{"compound": "Zr4Co3NiSi4", "space_group": "I-42m", "method": "SCAN+rVV10", "D(E) averaged from about 0.4 eV below to about 0.4 eV above E_F [states/eV per atom]": 0.656, "spin polarisation of the electronic states near the Fermi level [%]": -61.37, "largest atomic spin magnetic moment [Bohr magnetons]": 0.925}
{"compound": "CaGa2S4", "space_group": "I422", "experiment": "CaGa2S4 (P21/c): volume 22.55 Å³/atom (270 K, diffraction)", "method": "GGA-PBEsol", "atomic volume [Å^3/atom]": 21}